DFT results

With r2SCAN+rVV10, we obtain for Br2 Mn3 Se2 [Imma] a crystallographic density Dx of 4.74 g/cm³ and a cohesive energy of the solid of 3.65 eV per atom. With DFT (r2SCAN), we obtain for As2 Eu1 Ru2 [I4/mmm] a max. atomic moment of 6.82 μB, a magnetisation μ0M of 0.86 T, a magnitude of the spin polarization at the Fermi level of 32 % and an E(lowest non-FM order) − E(FM) of 11 meV per magnetic atom. When it is measured, the saturation moment per atom is 1.352 μB (polycrystal, 2 K, SQUID magnetometry in 10 kOe).